rVV10 predicts that ErSeI (Pmmn) (+0.5% biaxial strain in the (001) plane) (remark: not the ground state) has a calculated energy band gap of 0.00 eV.
r2SCAN gives intermetallic W2Co2NiRh (C2) (ε_biax = +1.6% in the (001) plane) (remark: doubtful) an E_strained − E_unstrained of 10.66 meV/atom.
HSE06+D3 predicts that In5Ga3Te4Se4 (P3m1) (ε_biax = -0.5% in the (0001) plane) has an atomic volume of 30.9 Å^3/atom.
HSE06 gives intermetallic Ca4HgPb2 (R-3m) (remark: doubtful: the gap is so narrow that the bands may be crossed or inverted) a calculated energy band gap of 0.04 eV.
PBEsol predicts that MnRh2Pt6 (C2/m) (remark: not the ground state) has a ρ_calc of 18.30 g cm⁻³, an average nearest-neighbour interatomic distance of 2.681 Å, a length of lattice vector a of 11.63 Å, a cell length b of 3.852 Å, a lattice constant c of 6.120 Å and a β (conventional cell) of 108.7 deg.
HSE06 gives Li3VTe4 (P-43m) an enthalpy of formation of -0.73 eV atom⁻¹.
HSE12 gives MgMn4S3Se2 (R3m) (remark: not the ground state) a calculated energy band gap of 2.09 eV.
PET-OMat-S (machine-learned potential) predicts that intermetallic Ti2TaMoRh2 (P4mm) (fixed Ti2TaMoCu2 cell) has a bulk elastic modulus of 206 GPa.
Measurements on TiO (phase not stated) find a formation enthalpy of -124.15 kcal/mol, or -2.6918 eV/atom (298 K). r2SCAN gives TiO (P-62m) an enthalpy of formation of -2.83 eV atom⁻¹.
As measured, SnS (orthorhombic, Pnma) has a band gap of 1.08 eV (single crystal, 300 K, indirect, optical absorption). rVV10 gives the tin sulfide SnS (P21/m) a calculated energy band gap of 0.53 eV.
PBEsol predicts that the strontium molybdenum selenide Sr3Mo2Se7 (I4/mmm) has an enthalpy of formation of -0.95 eV atom⁻¹.
PET-OMAD-S (machine-learned potential) gives Cs2K2Mg4Sb3As (I4mm) an enthalpy of formation of -0.61 eV atom⁻¹.
PBEsol predicts that Ca2MgZnN (P4/mmm) has a near-Fermi-level density of states (DOS, window half-width ≈ 0.2 eV) of 0.578 states/eV per atom, a shear modulus (VRH average) of 38.58 GPa, a Young's modulus (Voigt–Reuss–Hill average) of 94.38 GPa, a C11 of 106.8 GPa, a C12 of 24.21 GPa and a C13 of 34.06 GPa.
When unstrained Co0.75Mn0.25 (alloy, Fm-3m) is measured, the saturation moment per atom is 0.5 μB (magnetisation). BEEF-vdW gives intermetallic Co3Mn (P-6m2) (fixed Co3Pt cell) a net magnetization of 2.10 μ_B/atom.
PBEsol gives TlYbBr3 (Pm-3m) a bulk elastic modulus of 27 GPa.
r2SCAN+D3(BJ) predicts that C6N6O3 (P21) (under an applied pressure of 4 GPa) has an atomic volume of 10.7 Å^3/atom.
r2SCAN gives intermetallic Ti2Sn (P63/mmc) (strained +3.6% in shear between [1-100] and [0001]) an E_strained − E_unstrained of 4.210 meV/atom and a σ_shear of 2.045 GPa.
HSE06 gives intermetallic SrAuBi (P63/mmc) a calculated energy band gap of 0.00 eV.
TPSSh gives Cd6Zn2Se5Te3 (P3m1) (strained +2.25% in shear between [0001] and [1-100]) a calculated minimum direct band gap of 0.815 eV.
PET-OMat-S (machine-learned potential) predicts that Hf4Fe4Co2Rh2AlIn3 (Fmm2) (remark: without LO-TO splitting) has a top zone-centre optical mode of 303 1/cm.
PET-OMat-S (machine-learned potential) gives the copper mercury gallium selenide CuHg2GaSe4 (Ama2) a speed of sound (shear waves, polycrystal) of 1.702 km s⁻¹ and a θD^el of 190.9 K.
PET-MAD-S 1.6 (machine-learned potential) predicts that CsLaPbF6 (P321) (P3 order with 40% unlike pairs) has a speed of sound (shear waves, polycrystal) of 1.895 km s⁻¹ and a θD^el of 243.7 K.
r2SCAN gives GeSi6C (Amm2) (+0.75% strain applied along the [001] axis) a largest Ge–ligand distance in the first coordination shell of 2.369 Å and an average transverse strain of -0.194 %.
PBEsol predicts that intermetallic V3NbMn4 (Pmmm) has an atomic volume of 12.1 Å^3/atom.
r2SCAN+D3(BJ) gives C14H14Br2N2OZn (P-1) (remark: doubtful: the cell isn't fully relaxed) an enthalpy of formation of -0.23 eV atom⁻¹.
LDA predicts that the titanium sulfide TiS2 (P63/mmc) has a near-Fermi-level density of states (DOS, window half-width ≈ 0.2 eV) of 0.387 states/eV per atom.
PBEsol predicts that C15 LaNi2 (Fd-3m) has a polycrystalline Poisson's ratio ν (Hill average) of 0.364, an isotropic aggregate VP of 4.276 km s⁻¹, a speed of sound (shear waves, polycrystal) of 1.977 km s⁻¹ and a θD^el of 264.4 K.
PET-OMat-S (machine-learned potential) predicts that HfTi2Cr2N5 (R3m) (+0.8% biaxial strain in the (0001) plane) has an E_strained − E_unstrained of 1.858 meV/atom and an average of the two in-plane principal stresses (tension taken as positive) of 3.792 GPa.
SCAN gives VHfCN (R3m) (+1.5% strain applied along the [1-100] axis) a near-Fermi-level density of states (DOS, window half-width ≈ 0.2 eV) of 0.450 states/eV per atom and a mean Fermi speed of 4.021 10⁵ m/s.
r2SCAN gives the silver cadmium indium selenide AgCd2InSe4 (Cm) a ρ_calc of 5.558 g cm⁻³, an average nearest-neighbour interatomic distance of 2.607 Å, a length of lattice vector a of 15.84 Å, a cell length b of 4.315 Å, a lattice constant c of 7.492 Å and a β (conventional cell) of 117.0 deg.
In the lab, MoTe2 (P63/mmc) shows a volume of 24.96 Å³/atom (diffraction). rev-vdW-DF2 gives 2H-MoTe2 (P63/mmc) an atomic volume of 25.5 Å^3/atom.
HSE06 predicts that intermetallic Ni8Cd (I4/mmm) has a net magnetization of 0.64 μ_B/atom.